{"compound": "Hf4Se5S3", "space_group": "Pm", "system": "Pm order with 33% unlike pairs", "method": "RS-DDH", "calculated bandgap [eV]": 1.13}
{"compound": "Cs₂InSb", "space_group": "No. 11", "system": "uniaxial ε_[010] = +1%, ε⊥ = 0", "method": "r²SCAN", "calculated bandgap [eV]": 0.51}
{"compound": "C₈H₁₂Cl₄N₄O₂V₂", "space_group": "No. 2", "method": "HSE06+D3", "calculated bandgap [eV]": 4.17}
{"compound": "Bi₄S₃Te₃", "space_group": "No. 8", "system": "(0001) plane strained biaxially by +3%", "method": "HSE03", "calculated bandgap [eV]": 0.47, "experimental value": "unstrained Bi2Te1.5S1.5 (alloy, R-3m): band gap 0.2 eV (ARPES at 10-80 K)"}
{"compound": "carbon dioxide", "space_group": "No. 167", "system": "P = 2 GPa", "method": "RS-DDH", "calculated bandgap [eV]": 11.47}
{"compound": "C₂N₂Se₃", "space_group": "No. 62", "method": "rVV10", "calculated bandgap [eV]": 1.61}
{"compound": "monoclinic aluminum niobate", "system": "uniaxial ε_[010] = +1.6%, ε⊥ = 0", "method": "GGA-PBEsol", "calculated bandgap [eV]": 3.50}
{"compound": "AcCsTe₂", "space_group": "No. 194", "method": "GGA-PBEsol", "calculated bandgap [eV]": 1.78}